Computed values

When Zr₃SiO₈ (P4̄3m) (+3.6% uniaxial strain along [110]) is calculated with rigid-ion Morse (force field), the volume is 10.9 Å³ per atom. We ran LDA on Ge₂PbC₃ (P3m1) and found that its volume is 13.9 Å³ per atom. We ran PET-MAD-S 1.6+D3(BJ) (machine-learned potential) on TiGeO₄ (P2₁/c) and found that its volume is 9.8 Å³ per atom. We ran MACE-MPA-0 (machine-learned potential) on Ni₄Cu₃Al₇ (P3m1) and found that its volume is 13.7 Å³ per atom. We ran r2SCAN on LaYAl₂O₆ (P4/mmm) (at 4.5 GPa) and found that its volume is 10.2 Å³ per atom. When Zr₅C₂N₃ (R3̄m) is calculated with SCAN, the volume is 12.4 Å³ per atom. We ran PET-OMat-S (machine-learned potential) on Mn₂InB₂ (Cmmm) and found that its volume is 10.6 Å³ per atom. When L10 NiFe (P4/mmm) is calculated with EAM (force field), the volume is 10.3 Å³ per atom. As measured, it has a volume of 11.49 Å³/atom (diffraction).